[HSEsol] RhMnTe (space group F-43m), (110) slab, 4.3 Å film: total magnetic moment per atom = 1.36 μB per atom
[r²SCAN+SOC] AuPdTi6 (space group Pm-3), neutral Ti-site vacancy (V_{Ti}), 32-atom cell: D(E) averaged from about 0.4 eV below to about 0.4 eV above EF = 1.176 states/eV per atom
[HSE12] HgNaSe (space group C2/m), (010) slab, 5.4 Å film: theoretical bandgap = 3.07 eV
[HSE06] YSbS3 (space group P2_1/m), (010) slab, 8.1 Å film: E_vac − E_VBM = 5.99 eV
[r2SCAN] Ca2Pd6Sb (space group C2/m), (100) surface, 4.7 Å film: work function = 3.97 eV
[HSE06] V2Cu2O7 (space group Fdd2), (010) slab, 5.1 Å film (remark: not the ground state): theoretical bandgap = 2.69 eV [experiment: bulk V2Cu2O7 (Fdd2): band gap = 2.13 eV (powder, diffuse reflectance)]
[PBEsol] NiRh4 (space group Immm): atomic volume = 13.0 A^3/atom
[BEEF-vdW] Ba2Pd4SnSb3 (space group C222): D(E) averaged from about 0.4 eV below to about 0.4 eV above EF = 0.531 states/eV per atom
[PBEsol] In4Sr3Ge2 (space group C2/m), (010) slab, 9.2 Å film: surface energy γ = 0.77 J/m^2
[PET-OMAD-S (machine-learned potential)] Pd6Pt3AlLi2 (space group C2/m): isotropic aggregate VS = 2.328 km/s, θD from the mean sound velocity = 322.2 K
[rVV10] NiSe (space group P-3m1), sheet, 1 layer: D(E) averaged from about 0.2 eV below to about 0.2 eV above EF = 0.894 states/eV per atom
[r²SCAN+D3(BJ)+SOC] SrBa3 (space group C2/m), (100) slab, 6.1 Å film (remark: doubtful: it includes the strain energy of another functional's geometry): surface energy γ = 0.34 J/m^2
[r2SCAN] Nb4N5 (space group I4/m), (100) slab, 6.8 Å film: surface energy γ = 1.95 J/m^2
[r2SCAN] Ta7YSe4 (space group Imm2), far pair: D(E) averaged from about 0.4 eV below to about 0.4 eV above EF = 0.438 states/eV per atom
[EV93] In4ZnPd (space group P4/mmm), (101) slab, 3.7 Å film (remark: doubtful): work function = 3.48 eV
[HSE03] WV2Si6 (space group C222), neutral vanadium antisite on the Si site (10-fold site), 36-atom cell: D(E) averaged from about 0.4 eV below to about 0.4 eV above EF = 0.331 states/eV per atom